rhombohedral In3P2 (R-3m) was studied in HSE, where its density of states within about 0.2 eV of the Fermi energy equals 0.189 states/eV per atom.

tetragonal AlMn2Ge (I4mm) (+1% uniaxial strain along [110]) was studied in GGA-PBEsol (remark: doubtful: the average over energy may be far from the value at the Fermi level itself, and can even change the other way), where its density of states within about 0.2 eV of the Fermi energy equals 0.637 states/eV per atom.

In experiments on unstrained Cu4Ti3 (I4/mmm), the ordered moment is 0.17 μB (single crystal, for Ti, 5 K, single-crystal neutron diffraction). Within MS-B86bl, tetragonal Cu4Ti3 (I4/mmm) (+2% biaxial strain in the (001) plane) is found to have a density of states within about 0.2 eV of the Fermi energy of 0.420 states/eV per atom, a degree of spin polarisation around EF of -3.81 % and a maximum atom-resolved spin moment of 0.330 μB.

Within GGA-PBEsol, bcc niobium is found to have a density of states within about 0.2 eV of the Fermi energy of 1.520 states/eV per atom and a ⟨vF⟩ of 5.638 10⁵ m/s.

orthorhombic Al2La2Sc (Cmmm) was studied in mBEEF (remark: doubtful: it relaxed to a cell whose proportions differ from the given one's by over 8%), where its density of states within about 0.2 eV of the Fermi energy equals 0.976 states/eV per atom.

monoclinic Hf2SSeTe2 (Pm) was studied in LDA, where its density of states within about 0.2 eV of the Fermi energy equals 0.181 states/eV per atom.

TiAs (P63/mmc) (at 7.5 GPa) was studied in GGA-PBEsol, where its density of states within about 0.2 eV of the Fermi energy equals 0.378 states/eV per atom.

Within GGA-PBEsol, tetragonal AlNi2Pd (P4/mmm) (at 7.5 GPa) is found to have a density of states within about 0.2 eV of the Fermi energy of 0.879 states/eV per atom, a ⟨vF⟩ of 2.652 10⁵ m/s, a degree of spin polarisation around EF of -33.13 % and a maximum atom-resolved spin moment of 0.287 μB.